Calculated properties

According to PBEsol, α-WP2 (+3% uniaxial strain along [100]) has a calculated energy band gap of 0.0 eV. In the lab, unstrained WP2 (Cmc21) shows a band gap of 0 eV (a metal, no gap).